DFT results

With MACE-MPA-0 (machine-learned potential), we obtain for Pd₂Co₃In₂ (C2/m, no. 12) (remark: without LO-TO splitting) a highest Γ-point phonon frequency of 213 1/cm.
With MACE-MPA-0 (machine-learned potential), we obtain for SrTaBiO₆ (P312, no. 149) (remark: without LO-TO splitting) a highest Γ-point phonon frequency of 675 1/cm.
Calculations on CsLiOsO₄ (I4̄, no. 82) with MACE-MPA-0 (machine-learned potential) (remark: without LO-TO splitting) yield a highest Γ-point phonon frequency of 868 1/cm.
When ZrSiS (P4/nmm) is measured, the highest zone-centre phonon is 347 cm⁻¹ (tetragonal PbFCl-type, single crystal, 300 K, Raman spectroscopy). Calculations on zirconium silicon sulfide (P4/nmm, no. 129) with DFT (PBEsol) (remark: without LO-TO splitting) yield a highest Γ-point phonon frequency of 365 1/cm.
With hybrid DFT (HSE06), we obtain for Hf₄B₂GeZn (P6̄m2, no. 187) (remark: without LO-TO splitting) a highest Γ-point phonon frequency of 595 1/cm.
With PET-OMat-S (machine-learned potential), we obtain for CsSnBiBr₆ (P312, no. 149) (remark: without LO-TO splitting) a highest Γ-point phonon frequency of 149 1/cm.
With PET-OMat-S+D3(BJ) (machine-learned potential), we obtain for Sb4S2TeSeCl4 (Cm) (remark: doubtful: it relaxed to a cell whose proportions differ from the given one's by over 8%; without LO-TO splitting) a highest Γ-point phonon frequency of 278 1/cm.
Calculations on Ag₂CuAl₄ (R3m, no. 160) with MACE-MPA-0 (machine-learned potential) (remark: without LO-TO splitting) yield a highest Γ-point phonon frequency of 289 1/cm.
With PET-OMat-S (machine-learned potential), we obtain for Hf3Rh4Ni (P4/mmm) (remark: without LO-TO splitting) a highest Γ-point phonon frequency of 183 1/cm.
With PET-OMat-S (machine-learned potential), we obtain for Pb₆Si₃C (I4̄m2, no. 119) (remark: without LO-TO splitting) a highest Γ-point phonon frequency of 461 1/cm.
With MACE-MPA-0 (machine-learned potential), we obtain for Nb₃CoNi₂Si₃ (P3m1, no. 156) (remark: without LO-TO splitting) a highest Γ-point phonon frequency of 302 1/cm.
With DFT (PBEsol), we obtain for PbAl2HfO6 (Amm2) (remark: without LO-TO splitting) a highest Γ-point phonon frequency of 802 1/cm.
Calculations on BaHfSb₂O₈ (P3̄m1, no. 164) with CHGNet 0.3.0 (machine-learned potential) (remark: without LO-TO splitting) yield a highest Γ-point phonon frequency of 804 1/cm.
With PET-OMAD-S (machine-learned potential), we obtain for Ba₃LaAg₄ (R3̄m, no. 166) (remark: without LO-TO splitting) a highest Γ-point phonon frequency of 96 1/cm.
In the lab, BNH2 (P43212) at ambient pressure shows a highest zone-centre phonon of 3442 cm⁻¹ (105 K, ATR infrared spectroscopy). With r2SCAN+D3(BJ), we obtain for crystalline borazine (BNH₂) (at 2 GPa) (remark: without LO-TO splitting) a highest Γ-point phonon frequency of 3603 1/cm.
With GFN1-xTB (tight binding), we obtain for Mo₂SSe₃ (P3m1, no. 156) (-3% biaxial strain in the (0001) plane) (remark: doubtful: it relaxed to a cell whose proportions differ from the given one's by over 8%; without LO-TO splitting) a highest Γ-point phonon frequency of 372 1/cm.
With DFT (r2SCAN), we obtain for YTaN₂O (P3₂21, no. 154) (remark: without LO-TO splitting) a highest Γ-point phonon frequency of 931 1/cm.
With SevenNet-l3i5 (machine-learned potential), we obtain for Cd₂GeSiP₄ (I4̄, no. 82) (remark: without LO-TO splitting) a highest Γ-point phonon frequency of 423 1/cm.
Calculations on YHfSb (P4/nmm) with DFT (PBEsol) (remark: without LO-TO splitting) yield a highest Γ-point phonon frequency of 183 1/cm.
Calculations on Mg₄IrPtIn₂ (P6̄m2, no. 187) with DFT (PBEsol) (remark: without LO-TO splitting) yield a highest Γ-point phonon frequency of 306 1/cm.
With DFT (PBEsol), we obtain for Sc₅TiZn₆ (Immm, no. 71) (remark: without LO-TO splitting) a highest Γ-point phonon frequency of 246 1/cm.
With PET-MAD-S 1.6 (machine-learned potential), we obtain for InAl₂GaAs₂Bi₂ (Cm, no. 8) (remark: without LO-TO splitting) a highest Γ-point phonon frequency of 323 1/cm.
Calculations on CsRbAgBi (Amm2) with DFT (PBEsol) (remark: without LO-TO splitting) yield a highest Γ-point phonon frequency of 168 1/cm.
With hybrid DFT (HSE06), we obtain for Ru₂RhNiAl₄ (P4mm, no. 99) (remark: without LO-TO splitting) a highest Γ-point phonon frequency of 409 1/cm.
Calculations on C₈H₁₈N₂Se₄ (C2/m, no. 12) with SevenNet-0+D3(BJ) (machine-learned potential) (remark: doubtful: it relaxed to a cell whose proportions differ from the given one's by over 8%; without LO-TO splitting) yield a highest Γ-point phonon frequency of 3136 1/cm.
Calculations on Hf₂GeSiO₈ (I4̄, no. 82) with SevenNet-0 (machine-learned potential) (remark: without LO-TO splitting) yield a highest Γ-point phonon frequency of 804 1/cm.
Calculations on inverse perovskite La₃InN (+4.5% biaxial strain in the (001) plane, other dimensions held) with DFT (r2SCAN) (remark: without LO-TO splitting) yield a highest Γ-point phonon frequency of 283 1/cm.
Calculations on Ga₄Al₂As₃Bi₃ (P3m1, no. 156) with PET-OMAD-S (machine-learned potential) (remark: without LO-TO splitting) yield a highest Γ-point phonon frequency of 302 1/cm.
Calculations on TaPt₂Al₅ (I4/mmm, no. 139) with DFT (PBEsol) (remark: without LO-TO splitting) yield a highest Γ-point phonon frequency of 353 1/cm.
Calculations on In₃BP₄ (R3m, no. 160) with GFN1-xTB (tight binding) (remark: without LO-TO splitting) yield a highest Γ-point phonon frequency of 644 1/cm.
Experiment gives ZrO2 (monoclinic, P21/c) a highest zone-centre phonon of 753 cm⁻¹ (powder, Raman spectroscopy). Calculations on ferroelectric orthorhombic zirconium(IV) oxide with DFT (PBEsol) (remark: without LO-TO splitting) yield a highest Γ-point phonon frequency of 712 1/cm.
With PET-OMat-S (machine-learned potential), we obtain for Cu₄Ru₂NiAl₉ (P4mm, no. 99) (remark: without LO-TO splitting) a highest Γ-point phonon frequency of 366 1/cm.